{"compound": "ScYO3", "space_group": "P63/mmc", "method": "GGA-PBE", "electron effective mass m* [m_0]": 0.54}
{"compound": "Nb2ZrO6", "space_group": "Immm", "system": "(001) biaxial strain, ε = -2.25%", "method": "GGA-PBE", "N(E) within ~0.2 eV of E_F [states/eV per atom]": 0.975, "mean in-plane normal stress in the tension-positive convention [GPa]": -9.209}
{"compound": "BiGaO3", "space_group": "R-3c", "method": "HSE06@PBE", "theoretical VBM–CBM gap [eV]": 3.68}
{"compound": "Sr3MgSi8", "space_group": "R32", "method": "r²SCAN", "cell volume per atom [Å^3/atom]": 22.3}
{"compound": "Zn2GeSiN4", "space_group": "P2_1", "system": "shear strain of +2.25% between the [001] and [010] directions", "method": "r²SCAN", "electron effective mass m* [m_0]": 0.27}
{"compound": "Ti2CoNi3Si6", "space_group": "Amm2", "method": "GGA-PBE", "cell volume per atom [Å^3/atom]": 14.0}
{"compound": "RuCo4Ni2", "space_group": "Cm", "system": "(010) biaxial strain, ε = +1.6%", "method": "DFT-LDA", "N(E) within ~0.2 eV of E_F [states/eV per atom]": 1.401, "spin polarization ratio near the Fermi energy [%]": -24.31, "maximum local spin moment [μB]": 1.475}
{"compound": "PtCuAl3", "space_group": "P3m1", "method": "PET-OMat-S (machine-learned potential)", "elastic tensor component C44 [GPa]": 58.30}
{"compound": "Co2NiSi6", "space_group": "I4/mmm", "system": "-2% biaxial strain in the (001) plane", "method": "GFN1-xTB (tight binding)", "strain energy E_s [meV atom⁻¹]": 4.207, "mean in-plane normal stress in the tension-positive convention [GPa]": -2.172}
{"compound": "SnGeTe2", "space_group": "C2/m", "system": "+1.5% biaxial strain in the (100) plane", "method": "r²SCAN", "longest Sn–X distance (X = first-shell neighbor) [angstrom]": 3.335, "lattice strain Δd/d_0 of the (100) planes [%]": -1.187}
{"compound": "ordered GaSe0.75S0.25", "space_group": "P3m1", "method": "rSCAN", "remark": "doubtful: it includes the strain energy of another functional's geometry", "E_form [eV atom⁻¹]": -0.70}
{"compound": "half-Heusler LiMgP", "system": "uniaxial strain ε = -0.5% along [110]", "method": "GGA-PBEsol", "volumetric mass density [g/cm³]": 1.950, "mean nearest-neighbour (NN) spacing [angstrom]": 2.577, "minimum first-shell distance around P [angstrom]": 2.576, "longest P–X distance (X = first-shell neighbor) [angstrom]": 2.587, "⟨ε_⊥⟩ [%]": 0.097}
{"compound": "TiNi2Sb", "space_group": "P6_3/mmc", "method": "DFT-LDA", "remark": "doubtful: it includes the strain energy of another functional's geometry", "E_form [eV atom⁻¹]": -0.49}
{"compound": "BaHfIr6Si4", "space_group": "P6/mmm", "method": "PET-OMAD-S (machine-learned potential)", "cell volume per atom [Å^3/atom]": 16.2}
{"compound": "Ba2SrIrO6", "space_group": "Fm-3m", "system": "-3% [001] uniaxial strain, lateral dimensions fixed", "method": "r²SCAN", "remark": "not the ground state", "net spin moment [μB/atom]": 0.30}
{"compound": "CaGe6N8", "space_group": "Imm2", "method": "GGA-PBE", "hole eff. mass (directional harmonic avg.) [m_0]": 1.473}
{"compound": "Cs2CoSe2O6", "space_group": "C2/m", "method": "PBE+U", "cell volume per atom [Å^3/atom]": 18.4}
{"compound": "D019 Fe3Sn", "system": "NM calculation", "method": "GGA-PBE", "a-axis lattice constant [angstrom]": 5.334, "c-axis lattice parameter [angstrom]": 4.167, "volumetric mass density [g/cm³]": 9.257, "mean nearest-neighbour (NN) spacing [angstrom]": 2.515, "lab value": "Fe3Sn (P63/mmc): a = 5.463, c = 4.355 Å (powder X-ray diffraction)"}
{"compound": "TeSe11", "space_group": "C2", "method": "PBE+D3(BJ)", "cell volume per atom [Å^3/atom]": 25.0}
{"compound": "HfZrB2", "space_group": "Pmc21", "method": "PET-MAD-S 1.6 (machine-learned potential)", "E_form [eV atom⁻¹]": -0.85}
{"compound": "Ga4PAsSb2", "space_group": "Cm", "system": "(001) biaxial strain, ε = -3%", "method": "GGA-PBE", "a-axis lattice constant [angstrom]": 13.43, "b lattice parameter [angstrom]": 4.064, "c-axis lattice parameter [angstrom]": 7.384, "volumetric mass density [g/cm³]": 5.240, "mean nearest-neighbour (NN) spacing [angstrom]": 2.462, "minimum first-shell distance around P [angstrom]": 2.363}
{"compound": "Ga2InB3N6", "space_group": "R3", "system": "under 3 GPa", "method": "rev-vdW-DF2", "a-axis lattice constant [angstrom]": 5.000, "c-axis lattice parameter [angstrom]": 18.34, "volumetric mass density [g/cm³]": 4.651, "mean nearest-neighbour (NN) spacing [angstrom]": 1.577, "average In-site bond length (3 nearest neighbors) [angstrom]": 2.085}
{"compound": "MoSSe", "system": "sheet", "method": "HSE", "theoretical VBM–CBM gap [eV]": 1.98}
{"compound": "ordered Sc0.5In0.5N", "space_group": "I4_1/amd", "system": "under 10 GPa", "method": "GGA-PBE", "theoretical VBM–CBM gap [eV]": 1.78}